Within r²SCAN, C replacing O (C_O) (6-fold site) in tetragonal BaZrO₃ (I4/mcm, tetragonal) (1 out of 24) is found to have a calculated max. energy gap near EF of 1.250 eV and a calculated gap between the highest occupied and lowest unoccupied levels of 1.250 eV. When undoped BaZrO3 (Pm-3m) is measured, the band gap is 5.1 eV (powder, UV-vis diffuse reflectance). A neutral Te interstitial in CsLuTe2 (R-3m) (28-atom cell) was studied in GGA-PBEsol, where its calculated max. energy gap near EF equals 1.359 eV and its calculated gap between the highest occupied and lowest unoccupied levels equals 1.359 eV. Within r²SCAN+D3(BJ)-ATM, monoclinic Sr₃CaHf₄O₁₂ (Pm, monoclinic) is found to have a calculated max. energy gap near EF of 4.829 eV and a calculated gap between the highest occupied and lowest unoccupied levels of 4.829 eV. K replacing Sr (K_Sr) in orthorhombic Sr₂SnO₄ (Cmce, orthorhombic) (1 out of 8) was studied in HSE, where its calculated max. energy gap near EF equals 2.701 eV, its calculated gap between the highest occupied and lowest unoccupied levels equals 1.710 eV, its net magnetic moment of the simulation cell (spin only) equals 1 μB and its highest spin moment of any atom equals 0.646 μB. Experimentally, undoped Sr2SnO4 (Cmce) has an optical gap of 4.6 eV (roughly, at an unstated temperature, by optical absorption). Within r²SCAN, Ti replacing Y (Ti_Y) in rhombohedral Y₃ScO₆ (R3̄, rhombohedral) (1 out of 12) (remark: doubtful) is found to have a calculated max. energy gap near EF of 3.447 eV. Within AM05, Sb replacing Si (Sb_Si) in orthorhombic ZnSiO₃ (Ibam, orthorhombic) (1 out of 12) is found to have a calculated max. energy gap near EF of 2.541 eV and a calculated gap between the highest occupied and lowest unoccupied levels of 0.590 eV. Within HSE, Mg replacing In (Mg_In) (next to 2 As and 2 P) in tetragonal In₅GaP₄As₂ (P4̄m2, tetragonal) (1 out of 10) is found to have a calculated max. energy gap near EF of 1.019 eV and a calculated gap between the highest occupied and lowest unoccupied levels of 0.000 eV. Ru replacing Hf (Ru_Hf) in cotunnite HfO₂ (Pnma, orthorhombic) (1 out of 8) was studied in LDA (remark: doubtful), where its calculated max. energy gap near EF equals 1.480 eV. Experiment gives undoped HfO2 (phase not stated) a band gap of 5.6 eV. Ga replacing Si (Ga_Si) (site 6 of 7) in triclinic SiGe (P1, triclinic) (1 out of 14) was studied in HSE, where its calculated max. energy gap near EF equals 0.759 eV and its calculated gap between the highest occupied and lowest unoccupied levels equals 0.000 eV. When Si0.5Ge0.5 (alloy, amorphous) is measured, the optical gap is 1.43 eV (film, hydrogenated a-Si,Ge:H, about 50 at.% Ge, magnetron sputtered, Tauc plot). AgAlO2 (Pna21) was studied in RS-DDH, where its calculated max. energy gap near EF equals 3.200 eV and its calculated gap between the highest occupied and lowest unoccupied levels equals 3.200 eV. As measured, AgAlO2 (Pna21) has a band gap of 2.95 eV (powder). Within LDA, a neutral Cs self-interstitial (Csᵢ) in orthorhombic CsCuSe (Cmcm, orthorhombic) (36-atom supercell) is found to have a calculated max. energy gap near EF of 1.378 eV and a calculated gap between the highest occupied and lowest unoccupied levels of 0.000 eV. Within HSE, As substituting for Ge (next to 2 Ge and 2 Si) in Sn2Ge3Si7 (Cm) (1 in 9) is found to have a calculated max. energy gap near EF of 0.512 eV and a calculated gap between the highest occupied and lowest unoccupied levels of 0.000 eV. A neutral S vacancy (V_S) (next to 1 Cd and 3 Zn) in orthorhombic CdZn₃S₃Se (Amm2, orthorhombic) (32-atom supercell) was studied in HSE, where its calculated max. energy gap near EF equals 2.421 eV and its calculated gap between the highest occupied and lowest unoccupied levels equals 2.421 eV. Within HSE, a neutral Se vacancy (V_Se) in a sheet of Sb₂SSeTe (20-atom supercell) is found to have a calculated max. energy gap near EF of 0.783 eV and a calculated gap between the highest occupied and lowest unoccupied levels of 0.783 eV. Within SCAN+rVV10, As replacing S (As_S) (site 5 of 6) in monoclinic Zn₄S₃Te (Cm, monoclinic) (1 out of 12) (remark: doubtful: the moment doesn't fit the electron count, so bands are partly filled on this k-mesh) is found to have a calculated max. energy gap near EF of 0.571 eV and a calculated gap between the highest occupied and lowest unoccupied levels of 0.000 eV. Within HSE, rhombohedral K₃LaBr₆ (R3̄, rhombohedral) is found to have a calculated max. energy gap near EF of 5.859 eV and a calculated gap between the highest occupied and lowest unoccupied levels of 5.859 eV. Mo substituting for As in Cu3As2O8 (P-1) (1 in 4) was studied in B3LYP (remark: not the ground state; doubtful), where its calculated max. energy gap near EF equals 1.160 eV and its calculated gap between the highest occupied and lowest unoccupied levels equals 1.160 eV. A neutral Bi-on-Sr antisite in SrBi2ZrO6 (R3) (40-atom cell) was studied in r²SCAN0 (remark: doubtful), where its calculated max. energy gap near EF equals 2.537 eV. Cd5S3Se2 (C2) was studied in HSE, where its calculated max. energy gap near EF equals 1.836 eV and its calculated gap between the highest occupied and lowest unoccupied levels equals 1.836 eV. Br replacing Se (Br_Se) (site 3 of 3) in trigonal In₄Se₃S (P3m1, trigonal) (Br doping level: 8.33%) was studied in HSE (remark: doubtful), where its calculated max. energy gap near EF equals 1.040 eV, its net magnetic moment of the simulation cell (spin only) equals 0.000 μB and its highest spin moment of any atom equals 0.000 μB. Within PBE0, Zn replacing Cd (Zn_Cd) in tetragonal Cd₂HgS₂Te (I4̄m2, tetragonal) (1 out of 10) is found to have a calculated max. energy gap near EF of 1.613 eV and a calculated gap between the highest occupied and lowest unoccupied levels of 1.613 eV. Within HSE, Ga replacing Zn (Ga_Zn) in cubic BeZn₃Se₄ (P4̄3m, cubic) (1 out of 12) is found to have a calculated max. energy gap near EF of 1.865 eV, a calculated gap between the highest occupied and lowest unoccupied levels of 0.197 eV, a net magnetic moment of the simulation cell (spin only) of 1 μB and a highest spin moment of any atom of 0.266 μB. monoclinic InNbO₄ was studied in B3PW91, where its calculated max. energy gap near EF equals 5.094 eV and its calculated gap between the highest occupied and lowest unoccupied levels equals 5.094 eV. Within HSE, Si replacing B (Si_B) in orthorhombic CuBSSe (I2₁2₁2₁, orthorhombic) (1 out of 10) is found to have a calculated max. energy gap near EF of 2.339 eV and a calculated gap between the highest occupied and lowest unoccupied levels of 0.000 eV.